Computed values

Sc2InCl2F5 (space group I4/mmm) was studied in r²SCAN+rVV10, where its modulus of rigidity equals 19 GPa and its elastic modulus equals 46 GPa. Within DFT-r2SCAN, SrMn4Bi5 (space group P-6m2, hexagonal) is found to have a V/N of 27 Å³/atom. Sr2ScAlO5 (space group Ima2, orthorhombic) was studied in DFT-r2SCAN, where its modulus of rigidity equals 70 GPa and its elastic modulus equals 176 GPa. MnFeO(PO4) (space group C2/c) was studied in DFT-r2SCAN, where its V/N equals 11 Å³/atom. Within PBE0, scandium trifluoride (space group P6/mmm, hexagonal) is found to have a net spin moment of 0.0 Bohr magnetons per atom. MgTe2O5 (space group Pbcn, orthorhombic) was studied in HSEsol, where its E_f equals -1.5 eV/atom. Within DFT-r2SCAN, Cs2ScInF6 (space group Fm-3m, cubic) is found to have a V/N of 20 Å³/atom. As measured, RuP4 (r, CdP4 type, P21/c) has a band gap of 0.38 eV (powder, 300 to 500 K, thermal gap, twice the resistivity activation energy, resistivity vs temperature). ruthenium tetraphosphide (space group C222_1, orthorhombic) was studied in DFT-HSE06, where its calculated band gap E_g equals 1.5 eV. When CaSO4·2H2O (C2/c) is measured, the formation enthalpy is -479.33 kcal/mol for CaSO4(H2O)2 (298 K). Within r²SCAN+D3, CaSO4·2H2O (space group C2/c) is found to have an E_f of -1.7 eV/atom. Within DFT-r2SCAN, Sc2FeAlSi (space group C2/m) is found to have a V/N of 18 Å³/atom. When SiO2 (amorphous) is measured, the Young's modulus is 70 GPa (293 K). When SiO2 (amorphous, fused quartz) is measured, the shear modulus is 31 GPa (293 K). Within DFT-r2SCAN, SiO2 (space group Ima2) is found to have a modulus of rigidity of 21 GPa and an elastic modulus of 50 GPa. In the lab, ScOF (P21/c) shows a volume of 11.46 Å³/atom (diffraction). scandium oxyfluoride (space group Pca2_1, orthorhombic) was studied in HSE06+D3, where its V/N equals 12 Å³/atom. Within r²SCANh, Ra2AcSbO6 (space group R-3, rhombohedral) is found to have a calculated band gap E_g of 5.1 eV. Mn2FeGe (space group P4/mmm) was studied in DFT (LDA), where its stabilisation energy of non-collinear magnetic order with respect to the lowest-energy collinear order equals 24.6 meV per magnetic atom, its energy lowering due to spin noncollinearity with the structure frozen equals 26.1 meV per magnetic atom, its noncoplanar stabilization energy relative to the most stable coplanar or collinear spin configuration equals 0.0 meV per magnetic atom, its energy gain of the lowest magnetic state found (collinear or noncollinear) over the trial's own order equals 24.6 meV per magnetic atom, its angle between the closest noncollinear magnetic moments equals 47 deg and its m_net per magnetic atom (spins free to rotate) equals 1.77 μB. In the lab, MnFeO3 (bixbyite, Ia-3) shows a density of 5.032 g/cm³ (X-ray). Within r²SCAN+U, MnFeO3 (space group C2/c, monoclinic) is found to have a density of 4.76 g/cm³ and an energy relative to competing phases of 98 meV/atom. Tl2Ag2SnTe4 (space group Fmm2) was studied in DFT-HSE06, where its E_f equals -0.3 eV/atom. Within DFT-r2SCAN, GdTi3Te6 (space group R-3, rhombohedral) is found to have a net spin moment of 0.6 Bohr magnetons per atom. Cu3SnS5 (space group R3m, rhombohedral) was studied in DFT-r2SCAN, where its net spin moment equals 0.0 Bohr magnetons per atom. Within DFT-PBEsol, YPdO2 (space group R-3m) is found to have a net spin moment of 0.0 Bohr magnetons per atom. NaMgN (space group P4/nmm, tetragonal) was studied in DFT-r2SCAN, where its E_f equals -0.4 eV/atom. tetragonal spinel cadmium manganite was studied in DFT-r2SCAN, where its net spin moment equals 0.0 Bohr magnetons per atom. Within DFT-r2SCAN, SrNiMnO4 (space group P2_1/m, monoclinic) is found to have a density of 5.14 g/cm³, an energy relative to competing phases of 53 meV/atom and an atomization energy per atom of 5.17 eV/atom. Within HSEsol, RbBaTaS4 (space group Pnma) is found to have an E_f of -1.6 eV/atom. Mo7O(P2O7)6 (space group Cm, monoclinic) was studied in DFT-r2SCAN, where its E_f equals -2.2 eV/atom.